First-principles data

Calculations on ordered Zn0.75Cd0.25CN2 (R-3m) with DFT (PBEsol) yield a mean electronic relative permittivity of 4.860 and a long-wavelength refractive index (mean over directions) of 2.205.
With r²SCAN+D3(BJ)-ATM, we obtain for disilicon dinitride oxide (Si2N2O) (Cc) a mean electronic relative permittivity of 3.358 and a long-wavelength refractive index (mean over directions) of 1.832. In the lab, Si2N2O (sinoite, Cmc21) shows a refractive index of 1.74 (at 589 nm, least principal value).
With DFT (PBEsol), we obtain for Na2LiAg3C6 (R32) a mean electronic relative permittivity of 3.846, a long-wavelength refractive index (mean over directions) of 1.961 and a birefringence (extraordinary less ordinary index) of 0.519.
With DFT (PBEsol), we obtain for sodium tin trichloride (NaSnCl3) (R3c) a mean electronic relative permittivity of 3.751, a long-wavelength refractive index (mean over directions) of 1.937 and a birefringence (extraordinary less ordinary index) of -0.005.
With HLE16, we obtain for tetragonal perovskite potassium niobate (-2% uniaxial deformation along [001]) a mean electronic relative permittivity of 5.817, a long-wavelength refractive index (mean over directions) of 2.412 and a birefringence (extraordinary less ordinary index) of -0.268. Experimentally, unstrained KNbO3 (Amm2) has an electronic permittivity of 4.5 (single crystal, at 1060 nm, square of refractive index at 1.06 um) and a refractive index of 2.3. Experimentally, unstrained KNbO3 (orthorhombic, Amm2) has a size of the birefringence of 0.1323 (single crystal, at 1064 nm).
With DFT (PBEsol), we obtain for BaSrSc2Te6 (Cm) (remark: doubtful) a mean electronic relative permittivity of 10.26 and a long-wavelength refractive index (mean over directions) of 3.203.
With DFT (PBEsol), we obtain for Al6GaSb7 (R3m) (remark: doubtful) a mean electronic relative permittivity of 12.74, a mean lattice thermal conductivity at 300 K of 29.84 W/(m K), a lattice thermal conductivity across the c axis at 300 K of 31.73 W/(m K), a lattice thermal conductivity along the c axis at 300 K of 26.07 W/(m K), a mean lattice thermal conductivity at 300 K with a single isotope of each element of 30.37 W/(m K) and a long-wavelength refractive index (mean over directions) of 3.569.
With r²SCAN+D3(BJ), we obtain for BaKP (F-43m) a mean electronic relative permittivity of 5.450, a long-wavelength refractive index (mean over directions) of 2.335 and a birefringence (extraordinary less ordinary index) of 0.000.
Calculations on wurtzite silicon carbide ((11-20) biaxial strain, ε = +1.6%) with DFT (LDA) yield a mean electronic relative permittivity of 7.146 and a long-wavelength refractive index (mean over directions) of 2.673. As measured, unstrained SiC (2H, P63mc) has a refractive index of 2.6686 (at 500 nm). As measured, unstrained SiC (P63mc) has an electronic permittivity of 6.84 (along c, long-wavelength limit of Cauchy fit to measured indices).
With DFT (PBEsol), we obtain for HgNa2Se4Si (I-42m) (remark: doubtful) a mean electronic relative permittivity of 6.142 and a long-wavelength refractive index (mean over directions) of 2.478.
With DFT (PBEsol), we obtain for Cu2GaBTe4 (I-4) (-1% uniaxial strain along [100]) (remark: doubtful) a mean electronic relative permittivity of 13.24 and a long-wavelength refractive index (mean over directions) of 3.639.
With r²SCAN+D4, we obtain for AcInO4Sr (I4mm) a mean electronic relative permittivity of 4.038, a long-wavelength refractive index (mean over directions) of 2.010 and a birefringence (extraordinary less ordinary index) of 0.035.